Calculated properties

When Na3ScF6 (space group P21/c) is calculated with hybrid DFT (HSE06), the average volume per atom is 13.3 A^3/atom. As measured, it has a volume of 13.20 Å³/atom (diffraction).
We ran DFT (r2SCAN) on Sc2Rh5CuB2 (space group P4/mmm) and found that its average volume per atom is 13.5 A^3/atom.
When CdNi4Mn7F24 (space group P312) is calculated with r²SCAN+U, the average volume per atom is 12.4 A^3/atom.
We ran HSEsol on MgCuP (space group Pnma) and found that its average volume per atom is 14.5 A^3/atom.
We ran DFT (r2SCAN) on CaNb2O4 (space group Pc) and found that its average volume per atom is 12.7 A^3/atom. In the lab, CaNb2O4 (Pbcm) shows a volume of 12.55 Å³/atom (diffraction).
We ran DFT (r2SCAN) on layered perovskite RbPrTa2O7 (space group P4/mmm) and found that its average volume per atom is 15.3 A^3/atom.
When LaRuAsO (space group P4/nmm) is calculated with r²SCAN+rVV10, the average volume per atom is 18.0 A^3/atom.
When YMgScO4 (space group Cmc2_1) is calculated with DFT-PBE, the average volume per atom is 11.6 A^3/atom.
We ran DFT (r2SCAN) on K2MgSn (space group Cmcm) (spin-paired calculation) and found that its average volume per atom is 39.1 A^3/atom.
We ran DFT-PBE on cubic Laves phase YbIr2 and found that its average volume per atom is 17.9 A^3/atom. In the lab, it shows a volume of 17.37 Å³/atom (diffraction).
We ran r²SCAN+U on Sr8Ni8O23 (space group P6_3/mmc) and found that its average volume per atom is 12.2 A^3/atom.
We ran DFT (r2SCAN) on CrMnB2 (space group Amm2) and found that its average volume per atom is 8.4 A^3/atom.
We ran DFT (r2SCAN) on MgBeTe2 (space group Pna2_1) and found that its average volume per atom is 27.8 A^3/atom.
We ran DFT (r2SCAN) on NbSi2N4 (space group P6_3/mmc) and found that its average volume per atom is 10.8 A^3/atom.
We ran HSEsol on Rb2AgAuCl6 (space group I4/mmm) and found that its average volume per atom is 28.0 A^3/atom.
We ran DFT (r2SCAN) on NaBC (space group P6_3/mmc) and found that its average volume per atom is 9.5 A^3/atom.
When Ca3Mg3N4 (space group Pm) is calculated with r²SCAN+rVV10, the average volume per atom is 14.0 A^3/atom.
We ran DFT (r2SCAN) on Na2VS2F (space group P-3m1) and found that its average volume per atom is 16.2 A^3/atom.
We ran DFT (r2SCAN) on Y3Co2B2N3 (space group I4/mmm) and found that its average volume per atom is 11.9 A^3/atom.
We ran r²SCAN+rVV10 on Mn4Sb2Te (space group I-4m2) and found that its average volume per atom is 26.8 A^3/atom.
When RbVMoCl6 (space group P3m1) is calculated with r²SCAN+U, the average volume per atom is 31.0 A^3/atom.
When MnRhO4 (space group P-42_1m) is calculated with r²SCAN+U, the average volume per atom is 9.8 A^3/atom.
When NaCuZnS2 (space group P2_1/m) is calculated with HSEsol, the average volume per atom is 17.7 A^3/atom.
When Na2CdGeO4 (space group I-4) is calculated with DFT (r2SCAN), the average volume per atom is 14.5 A^3/atom.